Calculated properties

PBEsol+DMFT predicts that Li7Rh (Fm-3m, #225) (shear strain of +1.12% between the [001] and [110] directions) has a long-time d-shell moment in the paramagnet (maximum over sites) of 0.042 μB, a largest unscreened (instantaneous) d-shell local moment of 0.987 μB and a quasiparticle mass renormalisation of 1.043.
TASK predicts that Pb5SnSe5Te (P3m1, #156) (remark: doubtful) has a hole effective mass m_h* harmonically averaged over directions of 0.148 mₑ.
r²SCAN+SOC predicts that Mo3WTi2C6 (P-3m1) has a DOS near E_F (about ±0.4 eV) of 0.443 states/eV per atom.
MACE-MPA-0 (machine-learned potential) predicts that Sn2Mg2SiO8 (C2/m, #12) has a VRH shear modulus G of 44.90 GPa, a VRH-averaged elastic modulus E of 117.9 GPa, a Poisson's ratio (Hill) of 0.313, a polycrystalline longitudinal sound velocity of 5.864 km s⁻¹, a speed of sound (shear waves, polycrystal) of 3.059 km s⁻¹ and a θ_D^el of 447.9 K.
PBEsol gives FePd2Ni (P4/mmm, #123) ((001) biaxial strain, ε = +1%) a V/N of 13 Å³ per atom.
r2SCAN gives TaYN2O (P4mm, #99) an E_f of -2.1 eV/atom.
PBEsol predicts that CuThPO (P4/nmm, #129) ((110) biaxial strain, ε = +1%) has a V/N of 15 Å³ per atom.
LDA gives La2PdNiSb2 (P-6m2) a theoretical band-gap energy of 0.0 eV.
r2SCAN predicts that Cd3Sn2Te5 (R-3m, #166) has a V/N of 30 Å³ per atom.
optB88-vdW predicts that rhombohedral graphite (carbon) (-1.5% uniaxial deformation along [11-20]) has a strain energy of 6.350 meV per atom and a uniaxial stress σ (positive in tension) of -15.75 GPa.
HSE06 gives Cu2PtSc2 (I4/mmm, #139) a V/N of 16 Å³ per atom.
PET-OMat-S (machine-learned potential) predicts that Hf2CoGe2 (C2/m) (at 15 GPa) has a V/N of 15 Å³ per atom.
PET-OMat-S (machine-learned potential) gives Co6TaTi (Fm-3m, #225) a bulk elastic modulus of 210 GPa.
SevenNet-l3i5 (machine-learned potential) gives Ba4HgPb2 (R-3m) a V/N of 45 Å³ per atom.
PET-OMat-S (machine-learned potential) predicts that WCs2I6 (Fm-3m, #225) has a bulk elastic modulus of 5 GPa.
PBEsol gives scandium disilicide (Cmcm, #63) a V/N of 16 Å³ per atom. Experiment gives ScSi2 (P6/mmm) a volume of 15.02 Å³/atom (diffraction).
r2SCAN predicts that silver dicyanamide (Cmcm, #63) (-1% uniaxial deformation along [001]) (remark: doubtful) has an a of 3.541 Å.
r²SCAN+D3(BJ) predicts that SnTeS4 (P-1) (+0.5% biaxial strain in the (100) plane) has an a of 8.214 Å, a b lattice parameter of 8.305 Å, a unit-cell parameter c of 9.825 Å, a theoretical density of 4.296 g/cm^3, a mean nearest-neighbor separation of 2.559 Å and a shortest Te–neighbor distance in the first coordination shell of 2.557 Å.
rVV10 gives Sc2CF2 (P-3m1, #164) a bulk elastic modulus of 81 GPa.
PBEsol predicts that RhRbS2 (R-3m, #166) has a theoretical band-gap energy of 0.9 eV.
r²SCAN+rVV10 gives Si4H8N2S2 (C2/c, #15) a theoretical density of 1.601 g/cm^3, a mean nearest-neighbor separation of 1.563 Å, an a of 14.87 Å, a b lattice parameter of 4.765 Å, a unit-cell parameter c of 12.72 Å and a ∠(a, c) of the conventional cell of 102.0 degrees.
HSEsol gives FeLiBr2I2 (C2, #5) ((001) plane strained biaxially by +1.5%, remaining dimensions unchanged) a net magnetic moment μ of 0.0 μ_B/atom.
r²SCAN+rVV10 predicts that 2H-MoS2 (P63/mmc) (at 2 GPa) has a V/N of 17 Å³ per atom. Experiment gives MoS2 (P63/mmc) at ambient pressure a volume of 17.86 Å³/atom (diffraction).
TASK gives Ag3CrSe4 (P-43m, #215) a net magnetic moment μ of 0.1 μ_B/atom.